Calculated properties

PbTe<sub>2</sub>Zn [R3m, no. 160], (0001) in-plane biaxial strain of +2%; LDA; lowest zone-centre optic mode frequency (negative when imaginary) 27.93 cm⁻¹
Au7Pt [I4/mmm]; PBEsol; lowest zone-centre optic mode frequency (negative when imaginary) 64.40 cm⁻¹
C<sub>6</sub>H<sub>2</sub>F<sub>4</sub> [P2<sub>1</sub>/c, no. 14]; r²SCAN+D3(BJ); lowest zone-centre optic mode frequency (negative when imaginary) 32.45 cm⁻¹
MoNi<sub>3</sub> [P6<sub>3</sub>/mmc, no. 194]; PBEsol; lowest zone-centre optic mode frequency (negative when imaginary) 130.7 cm⁻¹
GdPtAl4Ge2 [R-3m]; SevenNet-l3i5 (machine-learned potential); lowest zone-centre optic mode frequency (negative when imaginary) 50.98 cm⁻¹
C15 Co<sub>2</sub>Zr [Fd-3m, no. 227], (001) in-plane biaxial strain of +1%; r2SCAN; lowest zone-centre optic mode frequency (negative when imaginary) 111.2 cm⁻¹
Cd<sub>4</sub>Fe<sub>5</sub>Mn [P4/mmm, no. 123]; LDA; lowest zone-centre optic mode frequency (negative when imaginary) 50.37 cm⁻¹
Ac<sub>2</sub>Br<sub>2</sub>Si [P-3m1, no. 164]; rev-vdW-DF2; lowest zone-centre optic mode frequency (negative when imaginary) 56.76 cm⁻¹
α-cristobalite GeO<sub>2</sub> [P4<sub>1</sub>2<sub>1</sub>2, no. 92]; PBEsol; lowest zone-centre optic mode frequency (negative when imaginary) 71.25 cm⁻¹; ε<sub>∞</sub> (isotropic average) 2.959; static refractive index n(0) averaged over directions 1.720; birefringence n<sub>∥</sub> − n<sub>⊥</sub> relative to the optic axis -0.008 [lab value: GeO2 (P42/mnm): electronic permittivity = 4.4 (along c); GeO2 (hexagonal, P3121): size of the birefringence = 0.04; GeO2 (quartz, P3121): refractive index = 1.735]
U2PdC2 [I4/mmm]; MACE-MPA-0 (machine-learned potential); lowest zone-centre optic mode frequency (negative when imaginary) 83.79 cm⁻¹
HI<sub>2</sub>La [P6<sub>3</sub>/mmc, no. 194]; vdW-DF; lowest zone-centre optic mode frequency (negative when imaginary) 10.46 cm⁻¹
Ba<sub>4</sub>BiNiO<sub>8</sub> [Cmmm, no. 65]; SevenNet-0 (machine-learned potential); lowest zone-centre optic mode frequency (negative when imaginary) 51.20 cm⁻¹
MoAl5 [R32]; HSEsol; lowest zone-centre optic mode frequency (negative when imaginary) 175.0 cm⁻¹
SrY4S5 [R-3m]; PET-OMat-S (machine-learned potential); lowest zone-centre optic mode frequency (negative when imaginary) 70.55 cm⁻¹
F<sub>6</sub>FeMn [R-3, no. 148]; r2SCAN (remark: not the ground state); lowest zone-centre optic mode frequency (negative when imaginary) -403.1 cm⁻¹
CsNaPdSi<sub>2</sub> [P-6m2, no. 187]; SevenNet-0 (machine-learned potential); lowest zone-centre optic mode frequency (negative when imaginary) -75.73 cm⁻¹